Calculated properties

Formula	Symmetry	System	Theory	Remark	Result	experiment
Ta3Nb3As5P	Cm	-	PBEsol	-	energy of mixing ΔE_mix (reference states: TaNbP2 and TaNbAs2, both in space group Cm) 4.406 meV per atom	-
YNbO4	P21	(100) surface, 10.2 Å film	vdW-DF-C09	-	theoretical lowest direct bandgap 2.653 eV	bulk YNbO4 (monoclinic fergusonite, C2/c): band gap 4.55 eV (powder, UV-vis diffuse reflectance)
tetragonal strontium hafnate	I4/mcm	(100)-oriented surface, 5.7 Å film	vdW-DF-C09	doubtful: it includes the strain energy of another functional's geometry	surface energy γ 1.49 J/m^2	-
Th3B2C3	P2/m	Ga substituting for B, 1 in 8	PBEsol	-	electronic density of states near the Fermi level (within about 0.4 eV) 0.412 states/eV per atom	-
Cu2ZnSnSe2S2	P1	-	PBEsol	-	volume 21.0 A^3/atom	-
TiMoTe4	P-6m2	vanadium at the Mo position, 1 in 4	rev-vdW-DF2	-	electronic density of states near the Fermi level (within about 0.4 eV) 0.594 states/eV per atom	-
211 MAX phase Zr2AlC	-	(11-20)-oriented surface, 6.6 Å film	PBEsol	-	surface energy γ 2.13 J/m^2	-
SnO	Pmn21	sheet, 4 layers	LDA	-	E_vac − E_CBM 3.66 eV	SnO (P4/nmm): electron affinity 3.8 eV (printed film about 4 nm thick, UPS)
In3Ga2PAs4	Imm2	-	PET-OMAD-S (machine-learned potential)	-	ΘD (elastic) 263.6 K	-
GeSb2SeTe3	R3m	-	r²SCAN+rVV10	-	hole conductivity effective mass (directional harmonic mean) 0.089 m_e	-
rutile MnF2	P42/mnm	(001) surface, 5.0 Å film	PBEsol	not the ground state	⟨dNN⟩ 1.954 Å; geometric slab thickness excluding atomic radii 3.139 Å; minimum atomic pair distance r_min 1.910 Å	-
B2AsSb	P3m1	(11-20)-oriented surface, 5.3 Å film	PBEsol	-	WF 5.32 eV	-
Pb7SbS8	Cm	far pair	PBEsol	-	shortest Sb–Sb distance 5.908 Å	-
CrMo5Si2	P-4m2	-	r2SCAN	-	electronic density of states near the Fermi level (within about 0.4 eV) 0.521 states/eV per atom	-
Pd6Si2Ge	P-6	-	PBEsol	-	volume 14.2 A^3/atom	-
rock-salt NaBr	Fm-3m	-	revPBE	-	volume 29.5 A^3/atom	volume 26.65 Å³/atom (305 K, diffraction)